crystal & space group & case & theory & E_vac − E_F [eV] & experiment \\
\hline
ZrSi & - & (010) thin film, ca. 8 Å thick & DFT-PBEsol & 3.6 & - \\
orthorhombic C & Fmmm, orthorhombic & isolated sheet, number of layers: 5 & rSCAN & 4.4 & C (P63/mmc): work function 4.8 eV (film, 7 layers, Kelvin probe force microscopy in ultra-high vacuum) \\
trigonal MnCdTe₂(11-20) surface & P-3m1, trigonal & 6.1 Å thin film & DFT (LDA) & 4.9 & - \\
hexagonal NbP(11-20) surface & P-6m2, hexagonal & 11.5 Å thin film & DFT (r2SCAN) & 4.0 & - \\
BaSi & Cmcm & (100) surface, 7.4 Å film & optB88-vdW & 2.1 & - \\
orthorhombic Ni₂PdPt(110) surface & Pmmm, orthorhombic & 6.5 Å thin film & DFT (r2SCAN) & 4.8 & - \\
monoclinic CuNiCo(100) surface & C2/m, monoclinic & 12.2 Å thin film & DFT-PBEsol & 5.3 & - \\
NbC & - & (110) thin film, roughly 13 Å in thickness, outermost Nb sites occupied by V & RPBE & 4.1 & - \\
cubic ThS(110) surface & Fm-3m, cubic & 10.0 Å thin film & r²SCAN+SOC & 3.0 & ThS (Fm-3m): work function 3.4 eV (Richardson constant 100 A/cm2K2) \\
SnO₂ & - & substitutional indium on the tin site (InSn) in a sheet, dopant: In, 8.33% & DFT-PBE & 8.2 & - \\
PtNi2 & P2/m & (001) surface, 6.3 Å film & vdW-DF-cx & 5.4 & - \\
orthorhombic MoWSi₄(100) surface & Cmmm, orthorhombic & 9.0 Å thin film & DFT (r2SCAN) & 4.3 & - \\